Computed values

## cubic ZnSe(110) slab, slab thickness = 15.9 Å
LDA results
electron affinity (EA): 4.38 eV
experiment: electron affinity 4.12 eV ((110) face, photoemission ionisation energy minus band gap)

## AuCuO4F2 (C2), sheet, 2 layers
PBE+D3(BJ) results
electron affinity (EA): 6.00 eV

## rhombohedral indium gallium aluminum antimonide In₃GaAlSb₅(11-20) slab (R3m), slab thickness = 6.8 Å
PBE results
electron affinity (EA): 4.45 eV

## orthorhombic titanium tin sulfide TiSnS₄(110) slab (Imma), slab thickness = 7.6 Å
PBE results
electron affinity (EA): 5.58 eV

## In2S3 (R-3c), (0001) surface, 11.7 Å film
RPBE results
electron affinity (EA): 5.71 eV

## orthorhombic magnesium zirconium oxide MgZr₂O₅(001) slab (Cmcm), slab thickness = 15.6 Å
PW91 results
electron affinity (EA): 1.62 eV

## rhombohedral Cd₂Zn₃S₃Se₂(11-20) slab (R3m), slab thickness = 6.0 Å
HSE06 results
electron affinity (EA): 3.43 eV

## Al4PAs2Sb (Cm), (010) surface, 10.2 Å film
LDA results
electron affinity (EA): 4.79 eV

## rhombohedral cadmium chloride CdCl₂ (R-3m), atomically thin sheet, 5L
PBEsol+D3(BJ) results
electron affinity (EA): 4.51 eV

## SrCa4S5 (R-3m), (11-20) surface, 4.0 Å film
r²SCAN results
electron affinity (EA): 1.71 eV

## monoclinic HfO₂(001) slab, slab thickness = 7.8 Å
PBEsol results
electron affinity (EA): 3.02 eV
experiment: HfO2 (phase not stated): electron affinity 2.7 eV

## trigonal Zn₂SeTe(11-20) slab (P3m1), slab thickness = 8.4 Å
PBE results
electron affinity (EA): 3.70 eV

## low cristobalite (SiO₂), (001)-oriented surface, slab thickness = 8.8 Å
PBEsol results
electron affinity (EA): 4.41 eV
experiment: SiO2 (amorphous): electron affinity 0.9 eV (298 K)

## orthorhombic zinc titanium oxide ZnTiO₃(010) slab (Pna2₁), slab thickness = 10.2 Å
HSE06 results
electron affinity (EA): 3.49 eV

## orthorhombic magnesium cadmium oxide Mg₂CdO₃(010) slab (Immm), slab thickness = 4.5 Å
PBE0@PBE results
electron affinity (EA): 2.79 eV

## tiemannite (HgSe), (110)-oriented surface, slab thickness = 8.7 Å
PBEsol+D3 results
electron affinity (EA): 4.57 eV